Calculated properties

MgSnO2 [P4mm], at 2 GPa by r2SCAN+rVV10 -> atomic volume 16 Å³ per atom
Ti2TaAlRu4 [P4/mmm, tetragonal] by r²SCAN -> atomic volume 15 Å³ per atom
HfSiC2 [P3m1, trigonal], under uniaxial strain of -1% in the [0001] direction by PBEsol -> atomic volume 13 Å³ per atom
sodium ferrite [C2/m, monoclinic] by r²SCAN (remark: doubtful) -> atomic volume 10 Å³ per atom [expt.: NaFeO2 (Pna21): volume 13.60 Å³/atom (diffraction)]
WCo3PtNi3 [P-4m2, tetragonal], under uniaxial strain of +1% in the [110] direction by CHGNet 0.3.0 (machine-learned potential) -> atomic volume 12 Å³ per atom
zincblende Si0.5Ge0.5 [F-43m, cubic], biaxially strained by +0.5% in the (001) plane by MACE-MPA-0 (machine-learned potential) -> atomic volume 22 Å³ per atom
ZrAl8 [I4/mmm, tetragonal] by PET-OMat-S (machine-learned potential) -> atomic volume 17 Å³ per atom
iridium triantimonide [Im-3, cubic], under uniaxial strain of +1.6% in the [111] direction by PBEsol -> atomic volume 25 Å³ per atom [expt.: unstrained IrSb3 (Im-3): volume 24.76 Å³/atom (diffraction)]